Simulation summary

SevenNet-l3i5 (machine-learned potential) predicts that SnSi$_{5}$C$_{6}$ (P3m1, #156) (remark: without LO-TO splitting) has a top zone-centre optical mode of 882 cm⁻¹.
PBE predicts that Ba2SrO3 (P-3m1) (at 2 GPa) has a volume of 20.0 Å³ per atom.
r2SCAN predicts that BiCd$_{2}$ (P6$_{3}$/mmc, #194) has a density of states within about 0.2 eV of the Fermi energy of 0.444 states/eV per atom.
r2SCAN+D3(BJ) predicts that rock salt KCl has a volume of 29.9 Å³ per atom. In experiments on it, the volume is 30.94 Å³/atom (diffraction).
PBE gives Al$_{3}$In$_{4}$P$_{7}$ (R3m, #160) (with the lattice vectors of In$_{4}$Ga$_{3}$P$_{7}$) a calculated minimum direct energy gap of 1.160 eV.
PBE gives Pb2TiMnO6 (P4/mmm) a cell length a of 3.935 Å, a c of 7.798 Å, a density of 8.435 g/cm³, an average nearest-neighbor distance ⟨d$_{NN}$⟩ of 2.098 Å, a minimum distance from Mn to its nearest neighbors of 1.897 Å and a longest Mn bond length in the first coordination shell of 1.967 Å.
SevenNet-l3i5 (machine-learned potential) gives Gd2SeP (R-3m) a lowest zone-center optical phonon frequency (negative if imaginary) of 87.00 cm⁻¹.
PBEsol gives Ba2ZnSb2 (Ibam) (+1% biaxial strain in the (001) plane) a cell length a of 7.205 Å, a b-axis length of 14.19 Å, a c of 6.881 Å, a density of 5.510 g/cm³, an average nearest-neighbor distance ⟨d$_{NN}$⟩ of 2.993 Å and a minimum distance from Zn to its nearest neighbors of 2.762 Å. Experimentally, Ba2ZnSb2 (Ibam) has a = 7.192, b = 14.133, c = 6.96 Å (200 K, diffraction, on the paper's own axes).
r2SCAN gives Sn$_{8}$AuSb (C222, #21) (-0.8% isotropic strain within the (001) plane) (remark: doubtful: the k-mesh, or the interpolation on it, may be too coarse) a density of states within about 0.2 eV of the Fermi energy of 0.490 states/eV per atom.
SevenNet-0 (machine-learned potential) predicts that O3-CoNaO$_{2}$ (R$\bar{3}$m, #166) has a volume of 9.6 Å³ per atom.
r2SCAN predicts that TiZr$_{3}$O$_{6}$Se$_{2}$ (Pm, #6) (pressurized to 6 GPa) has a reciprocal of the direction-averaged inverse hole effective mass of 0.592 m₀.
PBEsol predicts that AlNiCo$_{2}$ (I4/mmm, #139) has a volume of 10.9 Å³ per atom.
r2SCAN gives SnSi$_{5}$Ge$_{6}$ (C2, #5) (+2% isotropic strain within the (010) plane) a calculated E$_{g}$ of 0.39 eV.
PBE+D3(BJ) predicts that AlB3As4 (Imm2) (remark: doubtful) has a density of states within about 0.2 eV of the Fermi energy of 0.064 states/eV per atom.
PBEsol predicts that Cs2CrCl4 (I4/mmm) has a cell length a of 5.034 Å, a c of 16.47 Å, a density of 3.658 g/cm³, an average nearest-neighbor distance ⟨d$_{NN}$⟩ of 2.733 Å, a minimum distance from Cr to its nearest neighbors of 2.407 Å and a longest Cr bond length in the first coordination shell of 2.517 Å. When it is measured, a = 5.215, c = 16.46 Å (tetragonal).
r2SCAN gives CdZnS2 (P3m1) (+1.2% biaxial strain in the (10-10) plane) a c of 26.63 Å, a density of 4.429 g/cm³, an average nearest-neighbor distance ⟨d$_{NN}$⟩ of 2.413 Å, a minimum distance from Cd to its nearest neighbors of 2.512 Å, a longest Cd bond length in the first coordination shell of 2.552 Å and a relative change in the (10$\bar{1}$0) interplanar spacing of -1.161 %.
r2SCAN predicts that MoW$_{3}$Se$_{8}$ (P$\bar{6}$m2, #187) (remark: doubtful: it includes the strain energy of another functional's geometry) has a formation energy from the elements of -0.63 eV/atom.
SCAN predicts that TiCrCN (Cm, #8) ((001) biaxial strain, ε$_{∥}$ = +3.6%, ε$_{⊥}$ = 0) has a magnetic moment per atom of 0.00 μB per atom.
rSCAN predicts that Bi$_{2}$AlIn (P3m1, #156) has a formation energy from the elements of -0.01 eV/atom.
PBE predicts that CdPb$_{3}$Se$_{4}$ (C2/m, #12) (+1.5% isotropic strain within the (100) plane) (remark: doubtful) has a reciprocal of the direction-averaged inverse hole effective mass of 0.241 m₀.
PBE gives Al$_{3}$GaZn$_{2}$O$_{8}$ (Cm, #8) (-0.75% isotropic strain within the (001) plane) a cell length a of 17.22 Å, a b-axis length of 3.095 Å, a c of 5.444 Å, a density of 4.709 g/cm³, an average nearest-neighbor distance ⟨d$_{NN}$⟩ of 1.919 Å and a minimum distance from Al to its nearest neighbors of 1.759 Å.
PBE gives MoSiC$_{2}$ (P3m1, #156) (+0.8% isotropic strain within the (0001) plane) an average v$_{F}$ of 3.514 10⁵ m/s, a strain-induced change in total energy of 2.057 meV/atom and a mean biaxial stress (tension positive) of 3.394 GPa.
r2SCAN+rVV10 predicts that Rb2Mg2SbBi (P4mm) (+2% uniaxial strain along [001], other dimensions held) has a calculated minimum direct energy gap of 1.023 eV.
MACE-MPA-0 (machine-learned potential) predicts that CuBa$_{2}$La$_{2}$O$_{6}$ (I4/mmm, #139) has an elastic stiffness coefficient c$_{44}$ of 37.66 GPa, an isotropic Poisson ratio (VRH) of 0.300, a polycrystalline longitudinal sound velocity of 4.932 km s⁻¹, a polycrystalline transverse sound velocity of 2.637 km s⁻¹ and a θ$_{D}$^el of 339.0 K.
PET-OMAD-S (machine-learned potential) predicts that NaCs$_{5}$Se$_{3}$ (P$\bar{6}$2m, #189) has an elastic stiffness coefficient c$_{44}$ of 1.05 GPa and an isotropic Poisson ratio (VRH) of 0.383.
r2SCAN gives a 2D slab of NaSbBr$_{4}$ an average in-plane Young's modulus Y$_{2D}$ of 16.14 N/m.
rev-vdW-DF2 gives Si$_{5}$CGe$_{4}$ (R3m, #160) (+3% [1$\bar{1}$00] uniaxial strain) a density of states within about 0.2 eV of the Fermi energy of 0.049 states/eV per atom.
PBEsol+D3(BJ) gives trigonal Se (P3$_{2}$21, #154) a volume of 22.3 Å³ per atom. In the lab, it shows a volume of 27.26 Å³/atom (diffraction).
PBEsol gives Mg3PH3 (Pm-3m) a cell length a of 4.787 Å, a density of 1.618 g/cm³ and an average nearest-neighbor distance ⟨d$_{NN}$⟩ of 2.394 Å.
GLLB-SC predicts that SiMoN$_{2}$F$_{4}$ (Amm2, #38) (remark: doubtful) has an electron effective mass m* of 2.49 m₀.
PBEsol gives hexagonal close-packed Os (+3% isotropic strain within the (11$\bar{2}$0) plane) (remark: without LO-TO splitting) a top zone-centre optical mode of 178 cm⁻¹.
PBEsol predicts that B2 CsCl (-1.5% isotropic strain within the (111) plane) (remark: without LO-TO splitting) has a top zone-centre optical mode of 104 cm⁻¹. Experimentally, CsCl (Pm-3m) has a highest zone-centre phonon of 101 cm⁻¹ (film, far-infrared transmission).